DFT results

Calculations on Sc2RhZn in P4/mmm with PBEsol yield a volume per atom of 17.1 Å3/atom. With PBEsol, we obtain for SnSi2 in P3m1 a volume per atom of 24.5 Å3/atom. With PET-OMat-S (machine-learned potential), we obtain for gamma-Ge3N4 (uniaxial strain ∥ [111]: +3%) a volume per atom of 10.5 Å3/atom. Calculations on MgAl2O4 spinel (uniaxial strain ∥ [111]: +2.4%) with rigid-ion Morse (force field) yield a volume per atom of 9.5 Å3/atom. Measurements on unstrained MgAl2O4 (Fd-3m) find a volume of 9.87 Å³/atom (diffraction). With MS1, we obtain for thortveitite-type Sc2Si2O7 (biaxial ε∥ = -2.4%, (001) plane) a volume per atom of 11.4 Å3/atom. Experiment gives unstrained Sc2Si2O7 (C2/m) a volume of 11.47 Å³/atom (diffraction). With optB88-vdW, we obtain for Nb3Rh in Pm-3n a volume per atom of 17.2 Å3/atom. Experiment gives it a volume of 16.73 Å³/atom (diffraction). With vdW-DF-cx, we obtain for Ti2PtSi2 in C2/m a volume per atom of 15.0 Å3/atom. With r2SCAN, we obtain for SnHfSi2O8 in P2/m a volume per atom of 10.0 Å3/atom. With r2SCAN, we obtain for ScGa2AlN4 in P2/m a volume per atom of 9.7 Å3/atom. Calculations on KAuSe2 in P4/mbm with r2SCAN yield a volume per atom of 27.9 Å3/atom. As measured, KAuSe2 (P4/mbm) has a volume of 27.16 Å³/atom (diffraction). With PBEsol+D3(BJ), we obtain for KInS in P2_1/m (remark: doubtful: it relaxed to a cell whose proportions differ from the given one's by over 8%) a volume per atom of 26.2 Å3/atom. Calculations on LaTeF in P-6m2 with PET-MAD-S 1.6 (machine-learned potential) yield a volume per atom of 24.3 Å3/atom. With PET-MAD-S 1.6 (machine-learned potential), we obtain for Al2PAs in P3m1 (at 1 GPa) a volume per atom of 21.5 Å3/atom. With PET-MAD-S 1.6 (machine-learned potential), we obtain for NbGa in Cmmm (remark: doubtful: it relaxed to a cell whose proportions differ from the given one's by over 8%) a volume per atom of 16.5 Å3/atom. Calculations on TiNb2Al9 in Fmmm (P = 2.5 GPa) with optPBE-vdW yield a volume per atom of 15.8 Å3/atom. Calculations on PbZn5S4Te2 in Cm with r²SCAN+rVV10 yield a volume per atom of 24.0 Å3/atom.